- AgSn (space group Pm-3m): r2SCAN meta-GGA (remark: doubtful) average vF 12.81 10⁵ m/s
- NiPt2Ru (space group P4/mmm, no. 123), -3.6% [110] uniaxial strain, lateral dimensions fixed: DFT (PBE) (remark: doubtful) average vF 2.739 10⁵ m/s
- Al (space group Fm-3m, no. 225): DFT (PBE) (remark: doubtful) average vF 14.34 10⁵ m/s
- Heusler Co2FeSi: DFT (PBEsol) average vF 2.688 10⁵ m/s, largest on-site spin moment 2.683 Bohr magnetons; vs measured: ordered moment 2.6 μB (L2_1 full Heusler, for Fe, 300 K, XMCD at L2)
- Pd3Lu (space group Pm-3m, no. 221): revPBE average vF 4.164 10⁵ m/s
- L12 Cu3Au (space group Pm-3m, no. 221), fixed PdCu3 cell: PW91 (remark: doubtful) average vF 8.673 10⁵ m/s
- BaAs2 (space group P6/mmm, no. 191): DFT (PBE) (remark: doubtful) average vF 4.062 10⁵ m/s
- rock-salt NbN: DFT-LDA average vF 9.019 10⁵ m/s